Computed values

Cr4MgS8 (R3m, rhombohedral), +3% uniaxial strain along [11-20] by DFT-PBE → net spin moment 0.77 μB per atom
Ga16Ni7Ti6 (Fm-3m, cubic) by DFT-PBE → net spin moment 0.00 μB per atom
SbFeO3 (R3c, rhombohedral), +1% biaxial strain in the (0001) plane by DFT-PBEsol → net spin moment 0.00 μB per atom
CuCo (Pmmn, orthorhombic), on the lattice of PtCu by DFT-PBEsol → net spin moment 0.85 μB per atom
TaCrC2 (P4/mmm, tetragonal) by DFT (LDA) → net spin moment 0.34 μB per atom
Ni3CoFe2Mn2 (P4mm, tetragonal), at 20 GPa by DFT-r2SCAN (remark: doubtful) → net spin moment 1.92 μB per atom
AlCr2VO6 (R3, rhombohedral), -2% biaxial strain in the (0001) plane by DFT-PBE (remark: not the ground state) → net spin moment 0.80 μB per atom
cuprous chromite (C2/m, monoclinic), at 10 GPa by mBJ → net spin moment 0.00 μB per atom
ZnAgMn6N2 (P4/mmm, tetragonal), +3% uniaxial strain along [110] by LAK → net spin moment 1.95 μB per atom
VTa3S10 (P4mm, tetragonal), at 3 GPa by DFT-PBE → net spin moment 0.03 μB per atom
Al2FeLaO6 (P4/mmm, tetragonal) by LAK (remark: not the ground state) → net spin moment 0.50 μB per atom
KCu3MnS4 (P-43m) by DFT-PBEsol → net spin moment 0.33 μB per atom
bilayer strontium ruthenate (I4/mmm, tetragonal), -0.75% biaxial strain in the (100) plane by DFT-PBE → net spin moment 0.33 μB per atom
ZnCuO2 (P3m1, trigonal), on the lattice of CdZnO2 by rVV10 (remark: doubtful: a control may not isolate what it is meant to, or may not be quite as described) → net spin moment 0.17 μB per atom
Zr2Cr2C3Si (P3m1, trigonal), on the lattice of Cr2Nb2C3Si by DFT (LDA) → net spin moment 0.03 μB per atom
Mn2CoPt (P4/mmm), on the lattice of Mn2CoNi by DFT (LDA) → net spin moment 1.68 μB per atom
CuCo5 (P-3m1, trigonal), +0.8% biaxial strain in the (0001) plane by DFT-PBE → net spin moment 1.37 μB per atom
Sn2VS6 (P-3m1, trigonal), -1% biaxial strain in the (0001) plane by DFT (LDA) → net spin moment 0.11 μB per atom
CrTaN2 (P3m1, trigonal) by DFT-r2SCAN → net spin moment 0.35 μB per atom
Pr3BePSe4 (P-43m, cubic) by DFT-PBEsol → net spin moment 0.67 μB per atom
MnMoB2 (I-4m2), on the lattice of WMoB2 by DFT-PBEsol → net spin moment 0.46 μB per atom
RhMnLiO4 (Imma, orthorhombic), -2% uniaxial strain along [100] by PBE+U → net spin moment 0.43 μB per atom
CrTiN2 (R-3m, rhombohedral) by DFT-PBEsol → net spin moment 0.51 μB per atom
Sr3Ni2WO9 (P-3m1) by DFT-r2SCAN → net spin moment 0.13 μB per atom
Ga2TiScO6 (R3, rhombohedral), on the lattice of ScAlGa2O6 by DFT-PBEsol → net spin moment 0.10 μB per atom
Co8MoNb2Ta (R3m, rhombohedral), +1% biaxial strain in the (0001) plane by DFT-PBEsol (remark: doubtful) → net spin moment 0.09 μB per atom
AgCu2Ni (P4/mmm, tetragonal), on the lattice of NiCu2Zn by DFT-PBE → net spin moment 0.00 μB per atom
hcp Co (P63/mmc) by AM05 → net spin moment 1.54 μB per atom [experiment: saturation moment per atom 1.71 μB]
sigma-nickel(II) pyrophosphate (P21/c, monoclinic), +2% biaxial strain in the (001) plane by PBE+U (remark: not the ground state) → net spin moment 0.36 μB per atom
Al2NiCo (P4/mmm, tetragonal) by DFT-PBEsol → net spin moment 0.12 μB per atom
Ba2SbVO6 (Fm-3m, cubic) by DFT-PBEsol → net spin moment 0.20 μB per atom
Ni7Co2Fe2Cu (P-4m2, tetragonal) by DFT-PBEsol → net spin moment 1.03 μB per atom